MoIr3 (Pm-3m, no. 221), (111) facet, 11.1 Å film; DFT-PBEsol; surface energy σ: 2.63 J/m^2
Na2S (sodium monosulfide) (Pnma, no. 62), (001) facet, 4.2 Å film; DFT-PBE; EA: 1.37 eV
WPI (P63mc), sheet, 1 layer; r²SCAN+rVV10; density of states N(E) averaged over approximately EF ± 0.2 eV: 0.511 states/eV per atom
Sn3Si5C4Ge4 (P3m1, no. 156), neutral point defect V_Sn (next to 3 C), 48-atom cell, from the pure elements; DFT-r2SCAN; defect formation energy: 1.76 eV
Cd2ZnS3 (P3m1, no. 156), point defect P_S (site 6 of 6), 16.7% P; DFT-PBE; unit cell dimension a: 4.017 Å; c-axis length: 20.46 Å; mean dopant-site bond length (CN = 4): 2.568 Å; volume change per atom: -0.461 %
B2 VMn, (110) facet, 15.9 Å film; DFT-PBE (remark: doubtful); work function: 4.45 eV
Hf2Zr2TiN5 (C2/m, no. 12), neutral point defect V_Hf, 30-atom cell; TPSS; density of states N(E) averaged over approximately EF ± 0.4 eV: 0.263 states/eV per atom
Zr2TiSnN4Cl4 (Fmm2); PET-MAD-S 1.6+D3(BJ) (machine-learned potential); bulk modulus: 47 GPa
dhcp Al (P63/mmc), (0001) surface, 4.7 Å film; DFT-PBE; work function: 4.25 eV; vs measured: Al (Fm-3m): work function 4.28 eV (clean metal electrode)
Bi2GeO5 (Cmc2_1, no. 36), neutral point defect F_i, 32-atom cell, from the pure elements; SevenNet-l3i5 (machine-learned potential); defect formation energy: -1.09 eV
K4PtPd (R-3m, no. 166); DFT-PBEsol; C13: 10.69 GPa; C33: 21.79 GPa; C44: 8.14 GPa; ν_VRH: 0.294; longitudinal acoustic velocity (polycrystalline average): 2.595 km s⁻¹; transverse elastic wave velocity in the polycrystal: 1.403 km s⁻¹
Ni3RuGeSi (Pmn2_1, no. 31); DFT-PBE (remark: doubtful: it includes the strain energy of another functional's geometry); E_mix (ref. Ni4GeSi and Ru4GeSi, both Pmn21): -23.93 meV/atom
Ga3PAs2 (P6_3mc, no. 186), (10-10) facet, 6.8 Å film; DFT-PBEsol; E_vac − E_VBM: 5.01 eV
Ta3Nb2VN6 (P3), neutral N vacancy (next to 1 Nb, 3 Ta and 1 V), 36-atom cell; DFT-PBE; density of states N(E) averaged over approximately EF ± 0.4 eV: 0.230 states/eV per atom; spin polarization P close to the Fermi level: 7.00 %; cell spin magnetic moment: 0.899 μ_B; maximum local spin moment: 0.509 μ_B
NbS2 (P63/mmc); PBE+D3(BJ) (remark: doubtful); density of states N(E) averaged over approximately EF ± 0.4 eV: 0.682 states/eV per atom
δ-dinickel silicide, (010) facet, 7.4 Å film; DFT-PBEsol; work function: 5.02 eV; vs measured: Ni2Si (Pnma): work function 4.94 eV
wurtzite GaSb (P63mc), (10-10) surface, 15.2 Å film; DFT-PBEsol; EA: 4.06 eV; vs measured: GaSb (F-43m): electron affinity 4.06 eV (approximate value)
Ba3SrMo4O16 (P1, no. 1), neutral point defect V_O (site 2 of 16), 24-atom cell, from the pure elements; r²SCAN+rVV10; defect formation energy: 5.35 eV
IrPd2NiGe2 (P-4m2, no. 115); PET-OMat-S (machine-learned potential); E_form: -0.39 eV atom⁻¹
Sc2AlInN4 (Pmmm, no. 47); DFT-PBE; CBM effective mass: 0.28 m_e
zinc-blende CdTe (F-43m), (110) surface, 7.0 Å film; DFT-HSE06; EA: 3.38 eV; vs measured: CdTe (F-43m): electron affinity 4.28 eV
Pt3Se2Te4 (Cm), (010) surface, 6.0 Å film; r²SCAN+SOC (remark: doubtful: it includes the strain energy of another functional's geometry); surface energy σ: 0.78 J/m^2
AlVC2 (P6_3mc, no. 186), point defect N_C (next to 1 Al and 3 V), 6.25% N; DFT-PBEsol; calculated ε(lowest unoccupied) − ε(highest occupied): 0.000 eV
β-antimony dioxide (C2/c, no. 15), (001) facet, 6.5 Å film; PW91; work function: 4.81 eV
TiVO4 (Cmmm, no. 65), (010) facet, 9.8 Å film; RPBE; magnetization M: 0.17 μB per atom
Sn2GeSeTe2 (P3m1, no. 156), (11-20) facet, 8.5 Å film; DFT (LDA); calculated energy gap: 0.83 eV
NbC (columbium carbide) (I4/mmm, no. 139), under +1.6% of biaxial strain in the (001) plane; BLYP; density of states N(E) averaged over approximately EF ± 0.4 eV: 0.399 states/eV per atom
ZnPb (Pm-3m, no. 221); DFT-PBE; mean atomic volume: 24.5 Å^3/atom
HfSnO4 (P21/c), (001) surface, 10.7 Å film; r²SCAN+rVV10; EA: 4.00 eV
NaAg2 (Fd-3m, no. 227); DFT (LDA); density of states N(E) averaged over approximately EF ± 0.4 eV: 0.274 states/eV per atom
K8TiPbO8 (P1, no. 1); DFT-PBEsol; mean atomic volume: 19.7 Å^3/atom
Co (cobalt metal) (Fd-3m, no. 227), (001) facet, 4.3 Å film; DFT-PBEsol; density of states N(E) averaged over approximately EF ± 0.2 eV: 1.363 states/eV per atom; spin polarization P close to the Fermi level: -76.55 %; maximum local spin moment: 1.854 μ_B